DFT results

MS2 run on MgTiO₃ (magnesium titanate) (#99) finished: E_f = -2.87 eV/atom; vs experiment: MgTiO3 (trigonal, R-3): formation enthalpy = -3.2598 eV/atom (298 K)
PBEsol run on InAl₇As₇P (#8) finished: volume = 23.2 Å^3/atom
vdW-DF3-opt2 run on CsRbAgBi (#40) (remark: doubtful: it includes the strain energy of another functional's geometry) finished: relative energy vs. the P21/m polymorph = 6.99 meV per atom
r²SCAN+D3(BJ) run on C₄Cl₄S₃ (#2), external pressure of 1 GPa finished: volume = 19.3 Å^3/atom; vs experiment: C4Cl4S3 (P-1) at ambient pressure: volume = 21.18 Å³/atom (180 K, diffraction)
PET-OMAD-S (machine-learned potential) run on In₅Al₃P₄Sb₄ (#160) finished: minimum optical phonon frequency ω_min at the Γ point (imaginary modes negative) = 21.25 cm-1
G0W0+BSE run on AlBN₂ (#160) finished: refractive index n at 589 nm with electron-hole interaction = 2.176
MACE-MPA-0 (machine-learned potential) run on FePt₃Ni₁₂ (#123) finished: incompressibility = 213 GPa
HSE06 run on monoclinic yttrium oxide, +4.5% biaxial (010) strain at constant perpendicular cell length finished: calculated minimum direct energy gap = 5.516 eV; vs experiment: unstrained Y2O3 (cubic bixbyite, Ia-3): optical gap = 5.71 eV (powder, diffuse reflectance)